formula & symmetry & case & theory & remark & calculated E$_{g}$^dir [eV] & expt. \\
\hline
CaZn$_{2}$P$_{2}$ & No. 164 & +3% biaxial strain in the (10-10) plane & PBE0 & - & 2.578 & - \\
magnesium phosphide & No. 164 & -0.5% biaxial strain in the (0001) plane & PBE0@PBE & - & 3.317 & unstrained Mg3P2 (Ia-3): band gap = 1.6 eV (approximate value) \\
scheelite-type NaO$_{4}$I & No. 88 & at 12 GPa & HSE06@PBE & - & 3.834 & - \\
Cs$_{2}$LiInCl$_{6}$ & No. 166 & +1.6% biaxial strain in the (0001) plane & HSE06@PBE & - & 4.717 & - \\
GeSn$_{5}$N$_{8}$ & No. 216 & -3% uniaxial strain along [001] & SCAN & - & 0.753 & - \\
SiGe & No. 40 & - & PBE0 & - & 1.723 & - \\
3R-WS2 & R3m & - & GFN1-xTB (tight binding) & - & 2.159 & smallest direct gap = 2.06 eV (3R, 77 K, A exciton transition energy, exciton binding not added) \\
zinc blende magnesium telluride & - & - & HSE06 & - & 3.099 & band gap = 3.5 eV (quoted in the Experimental column of Table 1) \\
monoclinic gallium oxide & - & - & PBE & - & 1.988 & smallest direct gap = 4.76 eV (β, monoclinic) \\
Hg$_{2}$ZnS$_{2}$Se & No. 119 & - & HSE06 & - & 0.854 & - \\
monoclinic AlGaO$_{3}$ & - & - & PBEsol & - & 3.515 & AlGaO3 (alloy, R-3c): band gap = 6.45 eV (film, XPS energy-loss onset) \\
WMoS$_{2}$Se$_{2}$ & No. 187 & +1% uniaxial strain along [1-100], other dimensions held & r²SCAN+D3(BJ) & - & 0.608 & WMoS2Se2 (alloy, P63/mmc): optical gap = 1.74 eV (nanostructure, UV-Vis absorbance) \\
YScInN$_{3}$ & No. 65 & - & r²SCAN & - & 0.999 & - \\
M'-YTaO4 & P2/c & - & HSE06@PBE & - & 6.334 & YTaO4 (C2/c): optical gap = 5.0 eV (single crystal, absorption edge from Tauc plots of polarized transmittance) \\
Sc$_{2}$Ge$_{2}$Te$_{5}$ & No. 164 & -2.4% biaxial strain in the (0001) plane & PBE & - & 0.736 & - \\
Ti$_{3}$SiO$_{8}$ & No. 12 & +1.6% biaxial strain in the (001) plane & GFN1-xTB (tight binding) & - & 1.415 & - \\
In3GaSe4 & P3m1 & +1% uniaxial strain along [11-20] & LDA & doubtful: the gap is so narrow that the bands may be crossed or inverted & 0.111 & - \\
InGa$_{3}$Se$_{3}$S & No. 156 & - & PBE+D3(BJ) & - & 0.552 & - \\
BaInAs & No. 156 & - & HSE06@PBE & - & 1.231 & - \\
magnesium hafnate & No. 160 & - & PBE & - & 2.639 & - \\
wurtzite AlAs & P63mc & +3% biaxial strain in the (0001) plane, other dimensions held & GW (G0W0 from LDA) & - & 1.746 & unstrained AlAs (F-43m): smallest direct gap = 3.13 eV (Γ point) \\
4H-SiC & P63mc & started as P63mc & PBE & - & 3.353 & SiC (3C, F-43m): smallest direct gap = 5.8 eV (X5v-X1c critical point transition, assigned with band calculation, reflectivity) \\
SnSiO$_{4}$ & No. 14 & at 8 GPa & LDA & - & 2.176 & - \\
lithium tetrachloroaluminate & No. 115 & - & GW (G0W0 from LDA) & - & 3.636 & - \\